cubic double perovskite Sr2AlNbO6, uniaxial [111] strain of +1.2% | r2SCAN | strain-induced change in total energy 1.631 meV atom⁻¹ | uniaxial stress σ (positive in tension) 3.674 GPa
BaMg2Si2O7 [C2/c], +2% uniaxial strain along [100] | r2SCAN | a-axis lattice constant 7.389 angstrom | unit-cell parameter b 12.69 angstrom | cell parameter along the c axis 13.65 angstrom | density 3.677 g/cm³ | ⟨d_NN⟩ 1.772 angstrom | shortest Mg nearest-neighbour distance 1.955 angstrom [experiment: BaMg2Si2O7 (C2/c): a = 7.246, b = 12.714, c = 13.748 Å (on the paper's own axes)]
Ga3Al2N3Sb2 [Cm] | HSE06 | theoretical band gap 0.00 eV
SrPb2Se3 [Immm] | PET-OMAD-S (machine-learned potential) (remark: without LO-TO splitting) | highest-frequency Γ mode without LO–TO splitting 151 cm⁻¹
CBr2S4 [Pna21] | HSE06 | electron effective mass m* 0.54 m_e
VCuAl [P4/nmm] | PET-OMAD-S (machine-learned potential) | wavenumber of the lowest-lying optical phonon at the Brillouin zone centre (negative if imaginary) 132.5 cm⁻¹
CaHfCl6 [R-3] | LDA | VRH shear modulus G 14.95 GPa | E_VRH 38.89 GPa | c11 53.26 GPa | c12 19.64 GPa | c13 23.92 GPa
Pb2GeF8 [C2/m] | PBEsol (remark: doubtful) | m_h* (harmonic average over directions) 1.660 m_e
La5CoSn [P4/mmm] | revTPSS | atomic volume 28.5 A^3/atom
Y3Sc3RhPbSi [P-6], under biaxial strain of -3.6% in the (0001) plane, other dimensions fixed | PBEsol (remark: doubtful: the average over energy may be far from the value at the Fermi level itself, and can even change the other way) | D(E) averaged from about 0.2 eV below to about 0.2 eV above E_F 1.008 states/eV per atom
Ni7GaAs2 [I4/mmm] | MACE-MPA-0 (machine-learned potential) | atomic volume 12.8 A^3/atom
RhCu7 [Fm-3m], -1% equibiaxial strain in (001) | PET-MAD-S 1.6 (machine-learned potential) | atomic volume 11.8 A^3/atom